First-principles data

Crystal & Space group & System & Method & Remark & Result & experiment \\
\hline
triclinic Na2 O7 S2 & P$\bar{1}$ & neutral vacancy on the oxygen sublattice (VO) (site 7 of 7), 44 atoms per supercell & TPSSh & - & calculated largest eigenvalue gap in the neighborhood of the Fermi level 5.862 eV; calculated E$_{gap}$ (HOMO-LUMO) 5.862 eV & - \\
wurtzstannite Cu$_2$HgGeS$_4$ & - & substitutional bismuth on the germanium site (BiGe), substituted fraction x = 1/4 & PBEsol & - & calculated largest eigenvalue gap in the neighborhood of the Fermi level 0.325 eV; calculated E$_{gap}$ (HOMO-LUMO) 0.000 eV & undoped Cu2HgGeS4 (high-temperature orthorhombic, Pmn21): band gap = 1.6 eV \\
monoclinic Hf1 Mg2 N4 Zr1 & P2/m & - & HSE06 & - & calculated largest eigenvalue gap in the neighborhood of the Fermi level 2.111 eV; calculated E$_{gap}$ (HOMO-LUMO) 2.111 eV & - \\
monoclinic Al3 In1 N7 Sc3 & Cm & neutral interstitial oxygen (O$_{\mathrm{i}}$), 42 atoms per supercell & Hartree-Fock & - & calculated largest eigenvalue gap in the neighborhood of the Fermi level 10.48 eV; calculated E$_{gap}$ (HOMO-LUMO) 10.48 eV & - \\
trigonal Hf4 S2 Se8 Zr1 & P3m1 & substitutional scandium on the hafnium site (ScHf) (site 4 of 4), substituted fraction x = 1/12 & HSE06+D3(BJ) & doubtful: the k-mesh, or the interpolation on it, may be too coarse & calculated largest eigenvalue gap in the neighborhood of the Fermi level 0.548 eV & - \\
scheelite ScVO$_4$ & - & substitutional copper on the vanadium site (Cu$_{\mathrm{V}}$), substituted fraction x = 1/10 & r2SCAN+D3(BJ)-ATM & doubtful & calculated largest eigenvalue gap in the neighborhood of the Fermi level 1.083 eV & undoped ScVO4 (I41/amd): optical gap = 3.49 eV (77 K, lowest band of the luminescence excitation spectrum) \\
monoclinic In2 Na2 S6 Si1 & Cc & neutral interstitial sulfur (S$_{\mathrm{i}}$), 44 atoms per supercell & HSE06 & - & calculated largest eigenvalue gap in the neighborhood of the Fermi level 2.730 eV; calculated E$_{gap}$ (HOMO-LUMO) 2.730 eV & undoped In2 Na2 S6 Si1 (monoclinic, Cc): band gap = 3.27 eV \\
Na2Nb2Se3S & P3m1 & neutral S vacancy, 32-atom cell & r2SCAN & - & calculated largest eigenvalue gap in the neighborhood of the Fermi level 0.464 eV; calculated E$_{gap}$ (HOMO-LUMO) 0.464 eV & - \\